compound	symmetry	system	theory	remark	highest phonon wavenumber at q = 0 (without LO–TO splitting) [1/cm]	experimental value
NaFeNb₂O₆	P4/mmm, tetragonal	-	MACE-MPA-0 (machine-learned potential)	without LO-TO splitting	667	-
rhombohedral barium metatitanate	-	-1.5% [0001] uniaxial strain	DFT (PBE)	without LO-TO splitting	523	unstrained BaTiO3 (R3m): highest zone-centre phonon 522 cm⁻¹ (single crystal, Raman scattering)
GaNbS4	P2/m	-	PBE+D3(BJ)	without LO-TO splitting	352	-
rutile tin(IV) oxide	P4₂/mnm, tetragonal	under uniaxial strain of +1.5% in the [001] direction, other dimensions fixed	CHGNet 0.3.0+D3(BJ) (machine-learned potential)	without LO-TO splitting	669	unstrained SnO2 (rutile, P42/mnm): highest zone-centre phonon 779.2 cm⁻¹ (powder, Raman)